First-principles data

[r2SCAN] t-Te, (0001) surface plane, 6.0 Å thin film: surface formation energy = 0.29 J/m²
[PBEsol] AlB2 (P6/mmm): a = 2.997 Å, lattice constant c = 3.264 Å [experimental value: a = 3, c = 3.24 Å (hexagonal)]
[r2SCAN] rutile VO2 (P42/mnm), (1 0 0) surface plane, 4.5 Å thin film (remark: doubtful: it includes the strain energy of another functional's geometry): surface formation energy = 1.04 J/m²
[PET-MAD-S 1.6 (machine-learned potential)] monoclinic ordered ReS1.5Se0.5 (Pm), Cl substitutional on Se, site fraction 1/4 (remark: doubtful: it includes the strain energy of another functional's geometry): substitution energy E_sub = 0.21 eV
[r2SCAN] cubic Rb2OsBr6 (Fm-3m), (1 1 1) surface plane, 17.9 Å thin film: average DOS within approximately ±0.2 eV of the Fermi level = 0.514 states/eV per atom, spin polarisation of the electronic states near the Fermi level = -100 %, maximum site-projected spin moment = 1.244 μB
[LDA] MoSBr (F-43m), neutral Br vacancy, 24-atom cell: theoretical HOMO-LUMO energy gap ΔE_HL = 0.000 eV
[PET-OMAD-S (machine-learned potential)] MoSi2-type Ti2Pd, (1 1 0) surface plane, 4.4 Å thin film: surface formation energy = 1.83 J/m²
[HSE06@PBE] orthorhombic ordered Ge0.5Sn0.5O2 (Cmmm): theoretical max. energy gap near E_F = 2.860 eV, theoretical HOMO-LUMO energy gap ΔE_HL = 2.860 eV
[r2SCAN] Li6SbAs (R-3m), neutral Sb vacancy, 32-atom cell, from the pure elements (remark: doubtful: it includes the strain energy of another functional's geometry): defect formation energy = 4.02 eV
[LDA] orthorhombic Fe2CoNi (Pmmm): ΔE_f = 0.01 eV per atom
[CHGNet 0.3.0 (machine-learned potential)] monoclinic In2O3 (C2/m): volume = 13.8 Å3/atom [experimental value: In2O3 (R-3c): volume 12.61 Å³/atom (diffraction)]
[MACE-MPA-0 (machine-learned potential)] OsRuAs4 (P2/m), (110) surface, 8.0 Å film: surface formation energy = 1.21 J/m²
[PBEsol] cubic ordered ZnTe0.75Se0.25 (P-43m): electron effective mass m* = 0.09 m0
[PBE+D3(BJ)] 1T-SnS2, Br substitutional on S, 1-in-18 doping, with +1.6% equibiaxial strain parallel to (0001): substitution energy E_sub = -0.02 eV
[PBE] theta-Al2O3 (C2/m), (100) surface, 11.6 Å film: surface formation energy = 0.62 J/m² [experimental value: Al2O3 (phase not stated): mean surface energy 0.905 J/m² (face)]
[PBE] monoclinic RuCoSi2 (P21), (1 0 0) surface plane, 9.1 Å thin film: net magnetization = 0.00 μB/atom